According to r²SCAN+D3(BJ), Na2AsPS4 (space group P1) has a hole effective mass (harmonic mean over directions) of 1.298 m_e.
At the v2-sregTM level, the Y-Pd-Al compound YPd2Al3 (space group P6/mmm, no. 191) shows a density of states within about 0.2 eV of the Fermi energy of 0.426 states/eV per atom.
At the PBEsol+D3 level, the sodium lead cadmium chloride Na2PbCdCl6 (space group R3, no. 146) (+1% [1-100] uniaxial strain) shows a volume of 24.9 Å3/atom.
According to HSE, the Mg-Y-Pt compound MgYPt4 (space group F-43m, no. 216) has an isotropic Poisson ratio (VRH) of 0.341, a speed of sound (longitudinal, polycrystalline) of 4.319 km s⁻¹, a polycrystalline transverse sound velocity of 2.121 km s⁻¹ and an elastic Debye temperature θD of 271.6 K.
According to GGA-PBEsol, the iron lead fluoride FePbF6 (space group Fm-3m, no. 225) has a magnetic moment per atom of 0.50 Bohr magnetons per atom.
At the LDA level, LiAgF2 (space group R-3m) shows an E_f of -2.07 eV/atom.
At the MACE-MPA-0 (machine-learned potential) level, the Ba-Mg-Ag compound BaMgAg2 (space group R-3m, no. 166) (remark: without LO-TO splitting) shows a highest phonon wavenumber at q = 0 (without LO–TO splitting) of 207 cm^-1.
At the r²SCAN level, monoclinic CaC2-III (remark: without LO-TO splitting) shows a highest phonon wavenumber at q = 0 (without LO–TO splitting) of 1931 cm^-1. Experiment gives CaC2 (I4/mmm) a highest zone-centre phonon of 1858 cm⁻¹ (Raman).